zircon-type ErPO4: theory against experiment

Highest zone-center phonon (calculated without LO-TO splitting): lab: 1060 cm⁻¹ (single crystal, 295 K, polarised Raman scattering); 1058 cm⁻¹ (295 K, micro-Raman) | calculated: PBE+D3 1034 cm⁻¹; PBEsol 1045 cm⁻¹; PBEsol, harmonic, on the crystal relaxed again in that 1045 cm⁻¹; revPBE+D3 1035 cm⁻¹; vdW-DF2 968 cm⁻¹; r2SCAN 1065 cm⁻¹; r²SCAN, harmonic 1066 cm⁻¹; B3LYP 1052 cm⁻¹; PBE0 1080 cm⁻¹; PBE 1017 cm⁻¹; HSE06 1080 cm⁻¹; RPBE 996 cm⁻¹; SCAN 1067 cm⁻¹; LDA 1072 cm⁻¹
Lattice constant c: lab: 6.007 Å (zircon); 5.997 Å (xenotime, single crystal, single-crystal X-ray diffraction) | calculated: vdW-DF2 6.131 Å; r²SCAN+rVV10 5.964 Å; SCAN 5.956 Å; HSE06 5.962 Å; PBE+D3 5.997 Å; PBE 6.013 Å; r²SCANh 5.961 Å; optB86b-vdW 6.001 Å; LDA 5.909 Å; rev-vdW-DF2 6.004 Å; revPBE 6.036 Å; AM05 5.954 Å; PBE0 5.963 Å; PBEsol 5.954 Å
Lattice thermal conductivity at 300 K: lab: 12.01 W/(m K) (thermal conductivity, polycrystal, 98% dense, 293 K, from thermal diffusivity and specific heat) | calculated: r2SCAN 16 W/(m K)
Formation energy: lab: -1985 kJ/mol, or -3.429 eV/atom (formation enthalpy, powder, 298 K, oxide-melt drop solution calorimetry) | calculated: PBE0 -3.22 eV/atom; HSE06+D3 -3.277 eV/atom; r2SCAN -3.337 eV/atom; RPBE -2.844 eV/atom; PBEsol -3.145 eV/atom; LDA -3.438 eV/atom; PBE -3.029 eV/atom; optB88-vdW -3.254 eV/atom; BLYP -3.071 eV/atom; MACE-MPA-0 (machine-learned potential) -3.236 eV/atom; HSE06 -3.206 eV/atom; revPBE -2.859 eV/atom; r²SCAN+D3 -3.374 eV/atom; rev-vdW-DF2 -3.187 eV/atom
Bulk modulus: lab: 168 GPa | calculated: r2SCAN 162 GPa
Thermal expansion at 300 K: lab: 6 10⁻⁶/K (zircon, 293 to 1273 K, dilatometer) | calculated: PBEsol, quasi-harmonic to first order 4.5 10⁻⁶/K; PBEsol 4.6 10⁻⁶/K
Lattice constant a: lab: 6.863 Å (zircon); 6.851 Å (diffraction); 6.851 Å (xenotime, single crystal, single-crystal X-ray diffraction); 6.851 Å (diffraction) | calculated: AM05 6.852 Å; r²SCAN+rVV10 6.807 Å; vdW-DF2 6.965 Å; HSE06 6.855 Å; revPBE 6.984 Å; rVV10 6.892 Å; PBE+D3 6.858 Å; r²SCANh 6.82 Å; PBEsol 6.83 Å; LDA 6.749 Å; PBE0 6.852 Å; r2SCAN 6.835 Å; r²SCAN0 6.804 Å; PBE 6.918 Å
Volume: lab: 11.73 Å³/atom (diffraction) | calculated: r²SCANh 11.55 Å³/atom; revTPSS 11.76 Å³/atom; HSE06+D3 11.43 Å³/atom; r²SCAN+rVV10 11.51 Å³/atom; SCAN 11.49 Å³/atom; PBE0 11.67 Å³/atom; HSE06 11.67 Å³/atom; r²SCAN0 11.47 Å³/atom; LDA 11.22 Å³/atom; revPBE+D3 11.77 Å³/atom; optB88-vdW 11.81 Å³/atom; PBE 11.99 Å³/atom; PBEsol 11.57 Å³/atom; r2SCAN 11.62 Å³/atom